DFT results

According to r2SCAN meta-GGA, K$_2$LiTa$_3$O$_9$ [Pbam] has a volume of 13 Å³/atom. At the r2SCAN meta-GGA level, Re$_5$Tc$_4$Ge [Amm2] shows a volume of 14 Å³/atom. According to r2SCAN meta-GGA, Sc2GeSe5 [P-1] has a volume of 26 Å³/atom. At the r2SCAN+rVV10 level, Al23Sn12BAs23N [P3] (no spin) shows a volume of 24 Å³/atom. According to r2SCAN meta-GGA, MgScGaHfO$_6$ [R3] (treated as non-magnetic) has a volume of 11 Å³/atom. At the r2SCAN meta-GGA level, NbMnP [Pnma] shows a volume of 13 Å³/atom. At the r2SCAN+U level, SrNiIrO$_6$ [P312] shows a volume of 13 Å³/atom. According to r2SCAN+rVV10, Li$_6$Cd$_2$O$_2$(O$_2$)$_3$ [R3m] has a volume of 10 Å³/atom. According to r2SCAN meta-GGA, Ga$_2$RuO$_6$ [P2$_1$/c] has a volume of 11 Å³/atom. At the r2SCAN+rVV10 level, (BF3)(PF3) [P212121] shows a volume of 14 Å³/atom. According to r2SCAN meta-GGA, CsAgF$_6$ [Pa-3] has a volume of 18 Å³/atom. Measurements on SbOF (Pnma) find a volume of 16.62 Å³/atom (diffraction). According to r2SCAN meta-GGA, L-SbOF [Pnma] has a volume of 18 Å³/atom. At the r2SCAN+U level, GaTi$_3$O$_6$ [Pna2$_1$] shows a volume of 11 Å³/atom. At the r2SCAN meta-GGA level, Co$_2$Pt$_8$Be$_7$Ga$_3$ [Pmmm] (treated as non-magnetic) shows a volume of 12 Å³/atom. As measured, Mn3Si (Fm-3m) has a volume of 11.71 Å³/atom (diffraction). According to OFR2, Mn$_3$Si [Pm-3n] has a volume of 11 Å³/atom. At the r2SCAN+U level, MgTi$_3$O$_4$ [P-31m] shows a volume of 11 Å³/atom. At the DFT (PBEsol) level, LiCa4Ni3N4 [Pccm] shows a volume of 14 Å³/atom. When BaCoO2 (P3121) is measured, the volume is 16.62 Å³/atom (diffraction). At the r2SCAN+U level, BaCoO$_2$ [I-42d] shows a volume of 16 Å³/atom. Measurements on PdH (Fm-3m) find a volume of 8.52 Å³/atom (diffraction). At the r2SCAN+rVV10 level, β-PdH shows a volume of 9 Å³/atom. According to r2SCAN meta-GGA, Cs$_2$AgCu$_2$Fe$_2$TaSe$_8$ [P2] has a volume of 31 Å³/atom. At the r2SCAN+U level, Y$_2$Ni$_2$O$_5$ [P2$_1$/m] shows a volume of 12 Å³/atom. According to r2SCAN+rVV10, BiGeSe4 [P3] has a volume of 26 Å³/atom. According to r2SCAN meta-GGA, Fe$_5$Pt$_2$ [C2/m] has a volume of 13 Å³/atom. According to HSE06+D3, Ti$_{16}$OsCu$_5$Te$_2$ [P1] has a volume of 15 Å³/atom.